DFT results

HSE gives YAl2N3 in P21/m (on the lattice of YSc2N3) a theoretical smallest direct gap of 3.232 eV.
PET-OMat-S (machine-learned potential) gives ordered In0.5Al0.5N in R3m a lowest Γ-point phonon frequency excluding acoustic modes (imaginary reported as negative) of 143.6 1/cm.
GGA-PBEsol gives Pb3HgVP4 in P-43m a formation enthalpy of 0.21 eV per atom.
PBE+D3(BJ) predicts that InGa3Se3S in P3m1 (+2.4% biaxial strain in the (0001) plane) has an atomic volume of 25.8 Å^3/atom.
HSE gives a freestanding sheet of SnPtS4 (in-plane strain: +2%, biaxial) an EA of 4.67 eV.
rev-vdW-DF2 predicts that germanium selenide in Cmcm (fixed SnSe cell) (remark: doubtful) has a theoretical smallest direct gap of 0.965 eV. Experiment gives unstrained GeSe (orthorhombic layered, Pnma) a smallest direct gap of 1.21 eV (300 K, photoreflectance).
PET-OMAD-S (machine-learned potential) predicts that TaNbC2 in P-3m1 has a lowest Γ-point phonon frequency excluding acoustic modes (imaginary reported as negative) of 130.1 1/cm.
DFT-LDA gives In2O in Pn-3m a density of states within about 0.2 eV of the Fermi energy of 0.594 states/eV per atom.
GGA-PBE predicts that FeCo2NiB2 in Cm (-1% biaxial strain in the (001) plane) has a lattice parameter a of 6.958 angstrom, a unit-cell edge length b of 4.170 angstrom, a c-axis length of 5.025 angstrom, a crystallographic density D_x of 8.034 g/cm3, an average nearest-neighbour interatomic distance of 2.111 angstrom and a min. Ni–1NN distance of 2.111 angstrom.
DFT-LDA gives Ag3Au3Sn2 in P-6m2 (remark: doubtful: it includes the strain energy of another functional's geometry) a formation enthalpy of -0.05 eV per atom.
PBE+D3(BJ) gives LiAgBrI in R3m an orientationally averaged effective hole mass (harmonic average) of 0.854 mₑ.
SevenNet-l3i5+D3(BJ) (machine-learned potential) predicts that GaAl2B3N6 in Cm (remark: without LO-TO splitting) has a highest phonon wavenumber at q = 0 (without LO–TO splitting) of 1294 1/cm.
DFT-LDA predicts that ruthenium tetroxide in C2/c (ε_[001] = +0.8%, uniaxial) has a theoretical VBM–CBM gap of 2.30 eV.
GGA-PBE predicts that SnSi4Ge5 in R3m has a lattice parameter a of 4.041 angstrom, a c-axis length of 49.74 angstrom, a crystallographic density D_x of 4.207 g/cm3, an average nearest-neighbour interatomic distance of 2.450 angstrom, a min. Sn–1NN distance of 2.572 angstrom and a maximum first-shell Sn–neighbour separation r_max of 2.616 angstrom.
r²SCAN predicts that AuTlTe2 in I-4m2 (-0.75% biaxial strain in the (001) plane) has a density of states within about 0.2 eV of the Fermi energy of 0.541 states/eV per atom, an average electron speed at the Fermi level of 5.876 10⁵ m/s, an elastic strain energy of 0.273 meV atom⁻¹ and an average in-plane stress (tensile positive) of -0.263 GPa.
GGA-PBEsol gives AgInSTe in I212121 (ε_[010] = -2.25%, uniaxial) a lattice parameter a of 6.081 angstrom, a unit-cell edge length b of 6.053 angstrom, a c-axis length of 12.16 angstrom, a crystallographic density D_x of 5.676 g/cm3, an average nearest-neighbour interatomic distance of 2.575 angstrom and a min. Ag–1NN distance of 2.510 angstrom.
GGA-PBE predicts that Al3NSb2 in P3m1 (ε_biax = -1.2% in the (0001) plane) has a DOS(E_F) of 0.244 states/eV per atom, an elastic strain energy of 2.163 meV atom⁻¹ and an average in-plane stress (tensile positive) of -1.078 GPa.
GGA-PBE gives Ti3Ta3C4N2 in P4mm (applied [110]–[001] shear of +1.2%) an average nearest-neighbour interatomic distance of 2.177 angstrom, a min. Ti–1NN distance of 2.163 angstrom and a maximum first-shell Ti–neighbour separation r_max of 2.198 angstrom.
DFT-LDA gives Cd3S2Te in P3m1 (ε_biax = -2% in the (0001) plane) a lowest Γ-point phonon frequency excluding acoustic modes (imaginary reported as negative) of 28.05 1/cm.
GGA-PBE gives ordered MgS0.5Se0.5 in P-4m2 an atomic volume of 24.9 Å^3/atom.
r²SCAN predicts that SnGe2Se3 in Cm (remark: doubtful: it includes the strain energy of another functional's geometry) has a formation enthalpy of -0.24 eV per atom.
r²SCAN predicts that Zr2InN2 in I4/mmm (pressure: 2 GPa) has an atomic volume of 16.3 Å^3/atom.
DFT-LDA predicts that a freestanding sheet of AgSbBr4 has an EA of 4.84 eV.
DFT-LDA predicts that Sc4Co7Ge6 in Im-3m has a density of states within about 0.4 eV of the Fermi energy of 0.589 states/eV per atom.